Simulation summary

evGW0@r²SCAN predicts that Ca3STe2 [P-3m1, No. 164] (constrained to the Sr3STe2 lattice) has a computed Eg^dir of 3.573 eV.

r²SCAN+rVV10 gives LuH2S2Cl [P2_1/m, No. 11] an enthalpy of formation of -1.34 eV atom⁻¹.

DFT (PBEsol) predicts that InRbS2 [I4/mcm, No. 140] has a low-frequency dielectric constant of 8.5.

Stillinger-Weber (force field) gives Zn3Cd4S7 [R3m, No. 160] a cell volume per atom of 22.5 Å3/atom.

DFT (PBEsol) gives CdMg3STe3 [R3m, No. 160] a second-order elastic constant C13 of 28.10 GPa, a second-order elastic constant C33 of 61.32 GPa, a second-order elastic constant C44 of 11.61 GPa, a polycrystalline Poisson's ratio ν (Hill average) of 0.355, a polycrystalline longitudinal sound velocity of 3.793 km s⁻¹ and a polycrystalline shear wave velocity of 1.798 km s⁻¹.

DFT-LDA gives SnSiO3 [R-3, No. 148] a conduction-band effective mass of 0.84 m₀.

r2SCAN meta-GGA gives PdCo2FeN [P4/mmm, No. 123] (applied [110]–[001] shear of +2.25%) an avg. NN distance rNN of 2.052 Å, a distance from nitrogen to the closest atom in its first coordination shell of 1.884 Å and a d_max from N to its first coordination shell of 1.944 Å.

r2SCAN meta-GGA gives LiTe [P-1] a cell parameter a of 4.782 Å, a cell parameter along the b axis of 4.941 Å, a c-axis lattice parameter of 5.926 Å, a calculated density of 4.014 g cm⁻³, an avg. NN distance rNN of 2.808 Å and a mean Te NN distance of 2.808 Å.

DFT-LDA gives MgNbRuNi [F-43m] (remark: without LO-TO splitting) a highest phonon wavenumber at q = 0 (without LO–TO splitting) of 329 cm-1.

PET-OMAD-S (machine-learned potential) gives BaHN [I4mm, No. 107] a K0 of 45 GPa.

r2SCAN meta-GGA predicts that PdCs2Se2 [Immm, No. 71] has a conduction-band effective mass of 1.00 m₀.

DFT (PBEsol) predicts that SnCu3Ca2 [R-3m, No. 166] has a cell volume per atom of 18.7 Å3/atom.

r²SCAN+D3(BJ) gives Zn2CdMgSe4 [Amm2, No. 38] (remark: without LO-TO splitting) a highest phonon wavenumber at q = 0 (without LO–TO splitting) of 306 cm-1.

DFT (PBEsol) gives Mg2CdZn2S5 [I-4m2] (+1.5% biaxial strain in the (001) plane) a strain-induced change in total energy of 1.890 meV per atom and a mean biaxial stress (tension positive) of 0.923 GPa.

rVV10 predicts that tantalum diselenide [P-6m2, No. 187] (ε_biax = -2% in the (0001) plane) has a cell volume per atom of 22.1 Å3/atom. As measured, unstrained TaSe2 (P63/mmc) has a volume of 21.67 Å³/atom (diffraction).

HSEsol predicts that Co2FeSi [Fm-3m] has a computed band-gap energy of 0.00 eV.